gray Se, +1% uniaxial strain along [11-20] by r²SCAN+D3(BJ) → electron effective mass m* 0.22 m₀
R-Nb₂O₅, +2% biaxial strain in the (001) plane by SevenNet-0 (machine-learned potential) → ΔE vs. the undeformed cell 12.77 meV per atom, average in-plane stress (tensile positive) 6.946 GPa
Cs1 Nb1 O6 W1 (Imma) by DFT-r2SCAN → ΔH_f -2.64 eV/atom
In4Se3S (P3m1) by PBE+D3 → calculated direct band gap 0.430 eV
Au1 Cl4 Tl1 (C2/m) by PBE+D3(BJ) → ΔH_f -0.46 eV/atom
Ge2 Ni1 Ti1 (Pmn2₁), -2.25% biaxial strain in the (001) plane by DFT-r2SCAN → maximum first-shell bond length around nickel 2.732 angstrom, strain perpendicular to the (001) plane 1.442 %
WMoS3Se (P3m1), +3% uniaxial strain along [1-100], other dimensions held by GFN1-xTB (tight binding) → harmonic mean of the directional hole effective masses 0.768 m₀, ΔE vs. the undeformed cell 7.972 meV per atom, tension-positive uniaxial stress 4.628 GPa
hexagonal-diamond Ge, +1% uniaxial strain along [11-20], other dimensions held by PET-MAD-S 1.6 (machine-learned potential) → lowest optical phonon frequency at Γ (imaginary shown as negative) 60.42 cm-1
Nb2W2Se7Te (Cm), +1.5% biaxial strain in the (100) plane by PBE+D3(BJ) (remark: doubtful) → density of electronic states g(E) within roughly 0.4 eV on either side of the Fermi level 0.456 states/eV per atom
beta-SnSe, +2% biaxial strain in the (010) plane by rev-vdW-DF2 → average volume per atom 27.8 Å³/atom [experiment: unstrained SnSe (Fm-3m): volume = 27.27 Å³/atom (diffraction)]
Ni1 Pt2 Rh1 (P3m1) by LAK → magnetic moment 0.78 μ_B/atom
Hg1 Mo1 Ta2 (Fm3̄m) by DFT (LDA) → average volume per atom 17.0 Å³/atom
FePtNi2 (R-3m), -0.5% uniaxial strain along [0001] by DFT-PBEsol → average volume per atom 12.1 Å³/atom
ordered W₀.₅Mo₀.₅N (Pmm2), +2% uniaxial strain along [100] by DFT-r2SCAN → mean carrier speed at the Fermi energy 5.325 10⁵ m/s, ΔE vs. the undeformed cell 6.575 meV per atom, tension-positive uniaxial stress 10.38 GPa
ordered Ba₀.₅Ca₀.₅HfO₃ (P4/mmm) by MS2 (remark: doubtful) → harmonic mean of the directional hole effective masses 1.235 m₀
I1 N2 P1 Ta2 (Pc) by PET-OMAD-S (machine-learned potential) → ΔH_f -0.63 eV/atom
beta-Sn3N4 (P63/m) by revPBE+D3(BJ) → average volume per atom 17.1 Å³/atom
H1 Se1 Y1 (P6̄m2), +1.5% biaxial strain in the (0001) plane by DFT-PBE → strain perpendicular to the (0001) plane -0.554 %
TaVN2 (Pmm2) by PW91 (remark: doubtful) → density of electronic states g(E) within roughly 0.2 eV on either side of the Fermi level 0.095 states/eV per atom
Al1 N2 W1 (P6₃/mmc) by SevenNet-l3i5 (machine-learned potential) → C44 23.25 GPa, Γ-point frequency of the computational cell's topmost phonon branch 478.5 cm-1, Poisson's ratio (Voigt–Reuss–Hill average) 0.426, longitudinal sound velocity v_l (polycrystalline) 5.935 km/s, S-wave velocity of the polycrystalline material 2.133 km/s, Debye temperature Θ_D from the average sound velocity 335.8 K
Cu1 O2 Zn1 (P4̄m2), +3% biaxial strain in the (001) plane by PET-OMat-S (machine-learned potential) → ΔE vs. the undeformed cell 3.308 meV per atom, average in-plane stress (tensile positive) 1.515 GPa
Hf1 N4 Sn1 Zn2 (Pc), at 16 GPa by PET-OMat-S (machine-learned potential) → average volume per atom 12.6 Å³/atom
ordered AgCl₀.₂₅I₀.₇₅ (P3m1) by PBE+D3(BJ) → lowest optical phonon frequency at Γ (imaginary shown as negative) 18.14 cm-1
Nb2CoGaS2 (Pm) by PET-OMat-S (machine-learned potential) (remark: without LO-TO splitting) → top zone-centre optical mode 400 cm-1